Simulation summary

Calculations on BeZnSeTe in Pmm2, #25 (+3.6% biaxial strain in the (100) plane) with HSE06@PBE yield a calculated direct band gap of 1.806 eV.

Calculations on hafnium(IV) chloride (HfCl4) in P2/c, #13 with SevenNet-l3i5+D3(BJ) (machine-learned potential) yield an average volume per atom of 27.3 Å³ per atom. Measurements on HfCl4 (P2/c) find a volume of 27.35 Å³/atom (diffraction).